BaSrAlNbO6 in F-43m / DFT (PBEsol) (remark: doubtful) / electron effective mass: 0.91 m0
MoNi2Ga in P4/mmm / MACE-MPA-0 (machine-learned potential) / elastic stiffness coefficient c44: 119.8 GPa / Poisson's ratio (Hill): 0.345 / polycrystalline longitudinal elastic wave velocity v_l: 5.766 km s⁻¹ / S-wave velocity of the polycrystalline material: 2.807 km s⁻¹ / θ_D from elastic constants: 402.0 K
InAl4BiSb4 in Cm / DFT (PBEsol) / compression modulus: 49 GPa
PbGe2 in Imm2 / DFT (PBEsol) / mean density of states in a window of roughly ±0.2 eV centred on E_F: 0.144 states/eV per atom / G_H: 23.83 GPa / Young's modulus (Voigt–Reuss–Hill average): 61.29 GPa / Poisson's ratio (Hill): 0.286 / polycrystalline longitudinal elastic wave velocity v_l: 3.406 km s⁻¹ / S-wave velocity of the polycrystalline material: 1.864 km s⁻¹
Nb2Zn in I4/mmm / PET-OMat-S (machine-learned potential) / formation enthalpy: 0.04 eV atom⁻¹
calcium thioaluminate (CaAl2S4) in P-42m / DFT-LDA / calculated electronic band gap: 2.39 eV [experiment: CaAl2S4 (Fddd): band gap 4.83 eV (single crystal, 13 K, optical absorption)]
HfSn2O6 in P-31m / SevenNet-l3i5 (machine-learned potential) / lowest optical-branch frequency at the BZ center (negative for an imaginary mode): 93.60 cm⁻¹
bismuth selenoiodide (BiSeI) in P63mc / rVV10 / calculated electronic band gap: 1.31 eV [experiment: BiSeI (Pnma): optical gap 1.32 eV (light polarised E perpendicular to c)]
Rb2VCl3F in Immm / DFT (r2SCAN) (remark: not the ground state) / formation enthalpy: -2.29 eV atom⁻¹
SnTe3 in P4/mmm / DFT (PBEsol) (remark: doubtful) / mean density of states in a window of roughly ±0.2 eV centred on E_F: 0.519 states/eV per atom / mean Fermi velocity ⟨v_F⟩: 9.366 10⁵ m/s
K2MgGeS4 in I-42m / hybrid DFT (HSE06) / calculated minimum direct energy gap: 4.112 eV
CaSbAsO6 in P312 / OFR2 / calculated minimum direct energy gap: 3.453 eV
ordered Cs0.2Na0.8H in C2/m / r2SCAN+D3(BJ) / average electronic part of the relative permittivity: 2.880 / direction-averaged n(0): 1.697
Sc3Rh2In3 in P-62m / TM / mean density of states in a window of roughly ±0.2 eV centred on E_F: 0.656 states/eV per atom
Lu2SiS in R-3m, in the Sc2SiS lattice / DFT (r2SCAN) / lowest optical-branch frequency at the BZ center (negative for an imaginary mode): 116.3 cm⁻¹
YTiPO in P4/nmm / PBEsol+DMFT / largest long-lived d-shell local moment in the paramagnetic state: 0.205 μB / largest unscreened (instantaneous) d-shell local moment: 1.617 μB / m*/m_band: 1.217
ordered Mg0.75Zn0.25O in C2/m, +1.5% isotropic strain within the (100) plane / DFT (r2SCAN) / calculated electronic band gap: 3.90 eV
LaY2NO2 in P-3m1 / MACE-MPA-0 (machine-learned potential) / elastic stiffness coefficient c44: 80.63 GPa / Poisson's ratio (Hill): 0.257 / polycrystalline longitudinal elastic wave velocity v_l: 6.049 km s⁻¹ / S-wave velocity of the polycrystalline material: 3.460 km s⁻¹ / θ_D from elastic constants: 462.6 K
Al3BN2Sb2 in P3m1 / hybrid DFT (HSE06) / mean density of states in a window of roughly ±0.2 eV centred on E_F: 0.150 states/eV per atom
Cs5AgBr4 in I4/mmm / DFT (PBEsol) (remark: without LO-TO splitting) / top zone-centre optical mode: 90 cm⁻¹
VMnAl in I4mm / DFT (PBEsol) / compression modulus: 190 GPa
Al7P4Sb3 in R3m / DFT (PBEsol) / lowest optical-branch frequency at the BZ center (negative for an imaginary mode): 33.95 cm⁻¹
In2Ga2NAs3 in Cm / LAK (remark: doubtful: it includes the strain energy of another functional's geometry) / formation enthalpy: -0.30 eV atom⁻¹
InGaZnO4 in R3m, -1% biaxial strain in the (10-10) plane / DFT (r2SCAN) / energy difference ΔE with respect to the unstrained lattice: 1.913 meV/atom / average in-plane stress (tensile positive): -2.522 GPa